Simulation summary

crystal & space group & functional & result & measured \\
\hline
tetragonal Ca2Ni3IrSb4 & P-4m2, #115 & DFT (r2SCAN) & formation energy -0.52 eV/atom & - \\
Cs2HgBr2F2 & I4/mmm & r2SCAN+rVV10 & energy above hull 0.0 meV/atom; cohesive energy 2.98 eV/atom; density 5.53 g/cm³; formation energy with spin-orbit coupling -1.967 eV/atom & - \\
rhombohedral Pr2Zn17 & R-3m, #166 & DFT (r2SCAN) & volume 16.0 Å³/atom & volume 16.58 Å³/atom (diffraction) \\
tetragonal Ti4MoIr3 & I4/mmm, #139 & DFT (r2SCAN) & shear modulus 85.2 GPa; Young's modulus 228 GPa; Poisson ratio 0.34; density 12 g/cm³; hydrostatic bulk modulus 230 GPa; universal anisotropy index 0.88 & - \\
trigonal Ca2AsP & P3m1, #156 & r2SCAN+rVV10 & bulk over shear modulus 1.52; longitudinal sound speed 5.66 km/s; transverse sound speed 3.35 km/s; mean sound speed 3.71 km/s; Debye temperature 378 K; minimum lattice thermal conductivity 0.81 W/(m K) & - \\
hexagonal WMoSe4 & P-6m2, #187 & DFT (r2SCAN) & r2SCAN gap without the coupling 1.05 eV & Mo0.5W0.5Se2 (monolayer, P63/mmc): optical gap 1.57 eV (monolayer, 300 K, photoluminescence) \\
orthorhombic BaSbO2I & Cmcm, #63 & r2SCAN+rVV10 shifted to the HSE06 gap & onset of direct absorption at 1 per μm 4.22 eV; computed onset above band gap 0.65 eV; onset of direct absorption at 10 per μm 4.76 eV; direct absorption at 589 nm 0.00 per μm; efficiency of an ideal solar cell 0.5 μm thick by direct absorption 0.1 % & - \\
orthorhombic VP & Pnma, #62 & DFT (r2SCAN) & field gradient Vzz (V) 3.33 ×10²¹ V/m²; field gradient's asymmetry (V) 0.24; quadrupole coupling size (V) 4.18 MHz; highest NQR line (V) 0.891 MHz; field gradient Vzz (P) -4.42 ×10²¹ V/m²; field gradient's asymmetry (P) 0.23 & - \\
tetragonal BaCa5 & P4/mmm, #123 & DFT (r2SCAN) & mean Bader basin volume (Ba) 45.3 Å³; mean Bader basin volume (Ca) 46.9 Å³ & - \\
tetragonal Pt8Ge & I4/mmm, #139 & DFT (r2SCAN) & interband ε2 (3 eV) 14; interband ε2 (5 eV) 6.1 & - \\
hexagonal Sc3NiRu2In3 & P-62m, #189 & DFT (r2SCAN) & mean Bader charge (Sc) 1.52 e; mean Bader charge (Ni) -0.88 e; mean Bader charge (Ru) -1.60 e; mean Bader charge (In) -0.16 e & - \\
orthorhombic Sr2AuIn2 & Amm2, #38 & DFT (r2SCAN) & interband ε2 (0.5 eV) 55; interband ε2 (0.75 eV) 43; interband ε2 (1 eV) 41; interband ε2 (1.25 eV) 21; interband ε2 (1.5 eV) 12; interband ε2 (2 eV) 7.2 & - \\